First-principles data

* Zn4SeS3 (I-42m): DFT-r2SCAN average volume per atom 20.3 Å3/atom
* InFe3Si2 (P6/mmm): DFT-r2SCAN theoretical density 6.48 g/cm^3, formation energy ΔE_cp relative to the most competing phases 114 meV per atom, E_coh 4.38 eV per atom, density of states at the Fermi level 0.29 per eV per atom
* Ba3GaSbO7 (I4mm): DFT-HSE06 formation enthalpy -2.30 eV per atom
* URh2O6 (P4_2/mnm): DFT-r2SCAN lattice contribution to the thermal conductivity at 300 K, maximized over direction (Boltzmann equation, r2SCAN functional) 23.51 W m-1 K-1
* InGa2AlO6 (C2/c): DFT-r2SCAN theoretical density 5.69 g/cm^3, formation energy ΔE_cp relative to the most competing phases 38 meV per atom, E_coh 5.17 eV per atom
* Nb2S9 (P-1): Boltzmann equation in r2SCAN+rVV10 proportion of κ_L due to wave-like phonon tunnelling at 300 K (Boltzmann equation, r2SCAN) 6.41 %, κ_L,max/κ_L,min at 300 K (r2SCAN, BTE) 7.47, smallest principal value of the lattice thermal conductivity tensor at 300 K from the Boltzmann transport equation with r²SCAN 0.78 W m-1 K-1, mean relative phonon linewidth at 300 K (BTE, r2SCAN) 1.49 %, r2SCAN BTE lattice thermal conductivity at 300 K, averaged over x, y and z 2.61 W m-1 K-1
* AlHg2AgTe4 (I-42m): HSEsol formation enthalpy -0.36 eV per atom
* Ga4ZnMn5 (P-1): DFT-r2SCAN theoretical density 7.28 g/cm^3, formation energy ΔE_cp relative to the most competing phases 6 meV per atom, E_coh 3.10 eV per atom, density of states at the Fermi level 0.45 per eV per atom
* CuTaO3 (C2/m): Boltzmann equation in r2SCAN+U coherence fraction κ_C/κ_L at 300 K (r2SCAN+U, BTE) 10.00 %, κ_L,max/κ_L,min at 300 K from the r²SCAN+U phonon BTE 2.82, smallest principal value of the lattice thermal conductivity tensor at 300 K from the Boltzmann transport equation with r²SCAN+U 1.81 W m-1 K-1, mean relative phonon linewidth at 300 K (BTE, r2SCAN+U) 2.90 %, average lattice thermal conductivity at 300 K (r2SCAN+U) 3.10 W m-1 K-1
* Cu2GeTeSe2 (Imm2): Meep, on r2SCAN WGP extinction ratio at 365 nm 20.8 dB, wire-grid polarizer transmittance at 365 nm 69 %
* AlHf2C MAX phase (P6_3/mmc): DFT-r2SCAN theoretical density 9.93 g/cm^3, formation energy ΔE_cp relative to the most competing phases 22 meV per atom, density of states at the Fermi level 0.27 per eV per atom [experiment: density 9.94 g/cm³ (theoretical density from lattice parameters)]
* SnAg2BaS4 (I222): r2SCANh average volume per atom 25.3 Å3/atom [experiment: volume 24.78 Å³/atom (diffraction)]
* AlSiTe (R-3m), temperature: 300: Boltzmann equation in PET-MAD, on a structure that the potential relaxed and DFT didn't direction-averaged lattice thermal conductivity at 300 K from the phonon BTE with a machine-learning interatomic potential 25.49 W m-1 K-1, largest principal value of the lattice thermal conductivity tensor at 300 K (machine learning interatomic potential, phonon BTE) 36.83 W m-1 K-1, Boltzmann-transport lattice thermal conductivity κ_l along the poorest-conducting direction at 300 K from a machine-learned force field 2.82 W m-1 K-1, ratio of κ_L along the most conductive direction to that along the least conductive at 300 K (Boltzmann transport, ML interatomic potential) 13.08, directionally averaged lattice thermal conductivity κ_L of the isotopically pure crystal at 300 K from the phonon BTE with an ML potential 28.84 W m-1 K-1, avg. phonon linewidth/frequency (300 K, BTE, ML potential) 0.50 %
* SnCaSr (Pnma): DFT-r2SCAN formation enthalpy -0.81 eV per atom
* FeCu3Na4O8 (R-3m): Boltzmann equation in r2SCAN+U (remark: without scattering by spins) κ_L,max/κ_L,min at 300 K from the r²SCAN+U phonon BTE 1.82, smallest principal value of the lattice thermal conductivity tensor at 300 K from the Boltzmann transport equation with r²SCAN+U 9.57 W m-1 K-1, average lattice thermal conductivity at 300 K (r2SCAN+U) 14.83 W m-1 K-1
* zirconium monosulfide (P4/nmm): DFT-r2SCAN minimum plasma energy over polarizations 2.69 eV, ω_p,mid/ω_p,max (principal values) 1, solar absorptivity of a planar surface 39 %, luminous transmittance in daylight (10 nm film) 39 %, −ε_1/ε_2 at 633 nm 0.49, R at 633 nm 61 %
* PtPd2LiB (P-62m), (10-10)-oriented surface: DFT-r2SCAN workfunction 4.42 eV
* VSnO4 (I4_1md): DFT-r2SCAN net magnetization 0.00 Bohr magnetons per atom
* SrMgCrP2O8 (P-1): r2SCAN+U theoretical density 3.81 g/cm^3, formation energy ΔE_cp relative to the most competing phases 30 meV per atom
* Ag2InBS4 (I-4): DFT-r2SCAN average volume per atom 20.2 Å3/atom
* cubic boron arsenide: DFT-HSE06 average volume per atom 13.6 Å3/atom [experiment: volume 13.63 Å³/atom (diffraction)]
* GaV3C2 (P6_3/mmc), (0001)-oriented surface: DFT-r2SCAN specific surface energy 2.40 J m-2
* Co4K10O9 (P1): r2SCAN+U formation enthalpy -1.36 eV per atom
* Pt3Se4 (C2/m), (001)-oriented surface: r2SCAN+D4 workfunction 5.27 eV
* Sc2AgAl (Fm-3m): DFT-r2SCAN theoretical density 4.67 g/cm^3, formation energy ΔE_cp relative to the most competing phases 6 meV per atom, density of states at the Fermi level 0.58 per eV per atom
* V5O12 (P2_1/c): derived from Berry phases for the Born charges (r2SCAN+U) largest principal value of Z*(V) 10.38 e
* chalcopyrite silver gallium telluride: DFT-r2SCAN formation enthalpy -0.34 eV per atom [experiment: formation enthalpy -140.2 kJ/mol]
* Co2FeMn (P4/mmm): DFT-r2SCAN width of the photon-energy range with indefinite permittivity 0.00 eV, CIELAB chroma C*_ab 1, L* value 78, color coordinate a* 1, CIE 1976 colour parameter b* -1, minimum plasma energy over polarizations 4.41 eV
* TbFeGe (P4/nmm): DFT-r2SCAN average volume per atom 19.2 Å3/atom
* Nb2Sr3O8 (R-3m): r2SCANh clamped-ion dielectric permittivity ε(∞) 3.33, lowest optical phonon frequency at Γ -102 cm-1, highest Γ-point phonon frequency including LO–TO splitting 924 cm-1
* Ru6LiP4 (P-6m2), (11-21)-oriented surface: DFT-r2SCAN specific surface energy 1.98 J m-2
* Fe2Co3Ge (P-3m1), compare: mixture: RPBE against the same mixture relaxed again ΔE_RPBE vs. competing-phase mixture -2 meV per atom